Task: estimate the LDA result for C54 TiGe2 (Fddd, No. 70).
Answer: K0 134 GPa

Q: What does r2SCAN give for Nd3Y4Pt3 (P63mc, No. 186)?
A: The K0 is 58 GPa.

Task: estimate the r2SCAN result for Ni2RhAu2Zn3Ga (I4mm, No. 107).
Answer: K0 165 GPa

Q: What does r2SCAN give for Mn3GaC (Cmcm, No. 63)?
A: The K0 is 136 GPa.

Task: estimate the r2SCAN result for Hf3O3N2 (Cmcm).
Answer: K0 194 GPa

Q: What does r2SCAN give for lithium niobate-type MgGeO3?
A: The K0 is 206 GPa.
Experimentally, it has a bulk modulus of 213 GPa (powder, X-ray diffraction in a diamond-anvil cell to 10 GPa).

Q: What does r2SCAN give for RhCu3H (Imma, No. 74)?
A: The K0 is 178 GPa.

Task: estimate the r2SCAN+rVV10 result for GeAsS3F (C2/m, No. 12).
Answer: K0 19 GPa

Q: What does r2SCAN give for LaPaTiN3 (Imm2, No. 44)?
A: The K0 is 172 GPa.

Q: What does r2SCAN give for Eu4ZrN4 (R-3m, No. 166)?
A: The K0 is 70 GPa.

Task: estimate the r2SCAN result for SrIr4Sn6 (I-42m, No. 121).
Answer: K0 128 GPa

Task: estimate the r2SCAN result for MgPt4Sn7 (P-43m).
Answer: K0 105 GPa